Calculated properties

formula, symmetry, case, functional, remark, result, experiment
Zr₄PtSi, P4/mcc, "(101) slab, 8.3 Å film", WC, -, density of states within about 0.2 eV of the Fermi level 1.047 states/eV per atom, -
Ba₂CuO₂F, R-3m, "neutral barium vacancy (V_{Ba}), 42-atom cell", sX-LDA, doubtful, calculated widest gap near the Fermi level 1.907 eV; calculated gap between filled and empty levels 1.907 eV, -
Sb₄Te₃, R-3m, "yttrium-on-antimony substitution (Y_{Sb}) (6-fold site), 1 in 16", AM05, -, substitution energy -2.91 eV, -
Ba₂Sr₆Ca, C2/m, "(100) slab, 6.2 Å film", MACE-MPA-0 (machine-learned potential), -, surface energy 0.31 J/m2, -
SrPuO₄, R-3m, "tantalum-on-plutonium substitution (Ta_{Pu}), 14.3% Ta", HSEsol, -, net spin moment of the cell 11 μB; largest spin moment on one atom 2.580 μB, -
ScPtSn, P6₃mc, -, MACE-MPA-0 (machine-learned potential), -, volume 21.0 Å³/atom, ScPtSn (P-62c): volume 19.13 Å³/atom (diffraction)
TaWMoSi₆, I4mm, "neutral tantalum-on-tungsten antisite defect (Ta_{W}), 36-atom cell", optB88-vdW, -, density of states within about 0.4 eV of the Fermi level 0.223 states/eV per atom, -
MgLa₂Co₂, Immm, "(010) slab, 11.4 Å film", r2SCAN+rVV10, -, work function 3.44 eV, -
Au4Ag2Cd2Sn, C2/m, -, r2SCAN+SOC, doubtful: it includes the strain energy of another functional's geometry, energy of mixing from Au4Ag2Cd3 and Au4Ag2Sn3 in the C2/m structure 7.845 meV/atom, -
VNi6Si, P4/mmm, "Pt substituting for Ni (next to 8 Ni and 4 Si), 4.17% Pt", WC, "doubtful: the average over energy may be far from the value at the Fermi level itself, and can even change the other way", density of states within about 0.4 eV of the Fermi level 0.841 states/eV per atom, -
KNaTeBr₆, P312, "neutral bromine self-interstitial (Brᵢ), 27-atom cell", HISS, -, calculated gap between filled and empty levels 2.428 eV; net spin moment of the cell 1 μB; largest spin moment on one atom 0.536 μB, -
YRu₄P₂, P4₂/mnm, "osmium-on-ruthenium substitution (Os_{Ru}), 1 in 16", LDA, -, density of states within about 0.4 eV of the Fermi level 0.764 states/eV per atom, -